First-principles data

formula  space group  system  method  result  experiment
wolframite-type MgWO4  P2/c  on the r2SCAN structure  r2SCAN0  computed least direct gap 5.99 eV  band gap 4.06 eV (wolframite, monoclinic)
chalcopyrite CuGaS₂  -  -  optB86b-vdW  elastic constant C33 111 GPa; elastic constant C44 48.8 GPa; elastic constant C66 49.0 GPa  -
Ti₂Ga  P6₃/mmc, hexagonal  -  revPBE+D3  volume 15.1 Å³/atom  volume 16.15 Å³/atom (diffraction)
C15 TaV2  Fd-3m  -  r2SCAN+D4  spin moment of Ta 0.00 μB; spin moment of V 0.00 μB  -